Computed values

formula  space group  system  theory  remark  result  lab value
TaInMn2O6  R3, rhombohedral  -  DFT-r2SCAN  -  highest spin magnetic moment among all atomic sites 4.309 μB  -
FeSeO4  Pmn2_1, orthorhombic  -  DFT-HSE06  not the ground state  highest spin magnetic moment among all atomic sites 3.611 μB  -
cubic La2O3  Ia-3  W substituting for La (site 1 of 2), 1 in 16  DFT-r2SCAN  doubtful: differences from other cells or methods may come from unequal k-meshes, smearings or other settings  highest spin magnetic moment among all atomic sites 1.728 μB  -
CrTi2Te4  C2/m  -  DFT-HSE06  doubtful  highest spin magnetic moment among all atomic sites 3.523 μB  -
VNbO5  Pmn2_1, orthorhombic  Mo_Nb center, 12.5% Mo-doped  DFT-PBEsol  doubtful: differences from other cells or methods may come from unequal k-meshes, smearings or other settings  highest spin magnetic moment among all atomic sites 0.429 μB  -
CoRb5TeO2  P4/mmm, tetragonal  -  TASK  -  highest spin magnetic moment among all atomic sites 1.966 μB  -
IrMnCl6  C2, monoclinic  atomically thin sheet, 2 layers thick  r²SCAN+rVV10  -  highest spin magnetic moment among all atomic sites 4.027 μB  -
TiRbSe2  -  (001) thin film, ≈8-Å-thick layer with the outermost Se substituted by S, indices in the ordered crystal's lattice basis  DFT-r2SCAN  -  highest spin magnetic moment among all atomic sites 0.872 μB  -
NiBi2Ba2Te2O12  R-3, rhombohedral  -  DFT-HSE06  -  highest spin magnetic moment among all atomic sites 1.757 μB  -
NiC4N2H8O4  C2/m, monoclinic  atomically thin sheet, 2 layers thick  vdW-DF2  -  highest spin magnetic moment among all atomic sites 1.563 μB  -
ZnPVO5  C2/c  -  r²SCAN+D3(BJ)  -  highest spin magnetic moment among all atomic sites 1.608 μB  -
CoScCs2Br6  P-3m1, trigonal  -  DFT-PBEsol  -  highest spin magnetic moment among all atomic sites 1.846 μB  -
Fe2MnF8  I-42m, tetragonal  -  LDA+U  not the ground state  highest spin magnetic moment among all atomic sites 4.701 μB  -
Pt9MnZr2  P4/mmm, tetragonal  N_i^× center, 24-atom simulation cell  DFT-PBEsol  doubtful: the result may have an error that comes from the set-up or the analysis  highest spin magnetic moment among all atomic sites 3.398 μB  -
Mn2GeO4  -  (010) thin film, thickness ~14 Å, Mg replacing the outermost Mn atoms  HISS  -  highest spin magnetic moment among all atomic sites 4.374 μB  -
NiO  I4/mmm, tetragonal  -  LDA+U+SOC  -  highest spin magnetic moment among all atomic sites 1.783 μB; maximum on-site orbital magnetic moment (absolute value) 0.274 μB  NiO (Fm-3m): ordered moment = 1.698 μB (for Ni, 300 K, neutron powder diffraction)
AlGaMg3N4  Cc, monoclinic  Vac_Mg^× center (site 3 of 3), 36-atom simulation cell  SCAN+rVV10  -  highest spin magnetic moment among all atomic sites 0.332 μB  -
MnPd2O6  P-31m  sheet, 2 layers  OFR2  -  highest spin magnetic moment among all atomic sites 2.727 μB  -
Pt2MnSe6  -  Vac_Se^× center (next to 1 Mn and 2 Pt) in a sheet, 27-atom simulation cell  DFT-PBEsol  -  highest spin magnetic moment among all atomic sites 3.191 μB  -
(100) CrThS3 surface  Pnma, orthorhombic  14.2-Å-thick slab  DFT-HSE06  not the ground state  highest spin magnetic moment among all atomic sites 3.381 μB  -
(110) L21 GaCo2Nb surface  -  6.2-Å-thick slab  DFT-r2SCAN  doubtful  highest spin magnetic moment among all atomic sites 1.167 μB  -
Mn2ZnTe4  I4_1/amd, tetragonal  -  HISS  -  highest spin magnetic moment among all atomic sites 4.502 μB  -
K2NaCrF6  Fm-3m  -  r²SCAN+rVV10  -  highest spin magnetic moment among all atomic sites 2.539 μB  -
Co3Se4O10Cl2  C2/m, monoclinic  -  LDA+U  -  highest spin magnetic moment among all atomic sites 2.626 μB  -